Computed values

ordered In0.5Al0.5P (space group P-4m2), -1% equibiaxial strain in (001) by PBE => atomic volume 23 A^3/atom
MnSiCl6 (space group R3) by rev-vdW-DF2 (remark: doubtful) => effective mass of electrons 2.22 m0
manganese oxide Mn6O (space group P-31m), +0.5% uniaxial deformation along [0001] by r2SCAN => DOS near EF (about ±0.2 eV) 1.035 states/eV per atom, strain energy Es 0.259 meV atom⁻¹, uniaxial stress σ (positive in tension) 1.623 GPa
IrCuAl2 (space group P4/mmm) by PBE => atomic volume 14 A^3/atom
TiCO4 (space group P63mc) by LDA (remark: doubtful: it includes the strain energy of another functional's geometry) => ΔHf -2.3 eV/atom
barium palladium tungsten oxide Ba2PdWO6 (space group Fm-3m), at the lattice parameters of Ba2NiWO6 by LDA => DOS near EF (about ±0.2 eV) 0.287 states/eV per atom
Mn2CuAgIn8 (space group P422) by PBE => DOS near EF (about ±0.4 eV) 0.500 states/eV per atom, largest on-site spin moment 3.144 Bohr magnetons
zirconium titanium vanadium nitride ZrTiVN3 (space group P3m1), -3% equibiaxial strain in (11-20) by r2SCAN => calculated band gap 0.0 eV
strontium titanium tin oxide Sr2TiSnO6 (space group Fm-3m), uniaxial ε_[110] = -2.4%, ε⊥ = 0 by PBE => strain energy Es 7.072 meV atom⁻¹, uniaxial stress σ (positive in tension) -7.179 GPa
indium nitride InN (space group P6_3/mmc) by WC (remark: doubtful: it includes the strain energy of another functional's geometry) => total energy per atom referenced to the wurtzite (B4) structure 339.1 meV atom⁻¹
trigonal Te (space group P3_121), +1% uniaxial deformation along [11-20] by LDA => atomic volume 31 A^3/atom; vs experiment: unstrained Te (P3121): volume = 33.99 Å³/atom (diffraction)
ZnCr2O4 (space group Fd-3m), +1.2% biaxial strain in the (001) plane by PBEsol (remark: not the ground state) => atomic volume 10 A^3/atom; vs experiment: unstrained ZnCr2O4 (Fd-3m): volume = 10.32 Å³/atom (298 K, diffraction)
Ge2In2O5 (space group P-3m1) by rVV10 => calculated density 6.014 g/cm3, nearest-neighbor distance averaged over all atoms 2.274 Å, lattice parameter along the a axis 3.390 Å, unit-cell parameter c 12.62 Å, ⟨dNN⟩ (In site, 3-fold coordination) 2.110 Å
indium gallium aluminum oxide InGaAl2O6 (space group R3), +1.2% equibiaxial strain in (0001) by PBE => strain perpendicular to the (0001) plane -0.756 %
hafnium vanadium nitride HfVN2 (space group P4/mmm) by PBE (remark: doubtful) => spin polarization near the Fermi level 43.80 %, largest on-site spin moment 1.105 Bohr magnetons
orthorhombic perovskite SnSrO3 (space group Pnma), -1% uniaxial deformation along [010] by MACE-MPA-0 (machine-learned potential) => atomic volume 14 A^3/atom; vs experiment: unstrained SnSrO3 (Pnma): volume = 13.13 Å³/atom (diffraction)